| formula | symmetry | system | method | volume [Å³ per atom] | expt. |
|---|---|---|---|---|---|
| Nb₄AuGaC₂ | P6̄m2 | - | r2SCAN | 14.7 | - |
| chalcopyrite AGS | - | -1.5% biaxial strain in the (001) plane | MS0 | 21.4 | unstrained AgGaS2 (I-42d): volume 21.30 Å³/atom (diffraction) |
| In₃GaAl₂Sb₆ | Cm | - | r2SCAN | 32.1 | - |
| Zn₂BiSbO₆ | R3̄ | - | r2SCAN+rVV10 | 13.0 | - |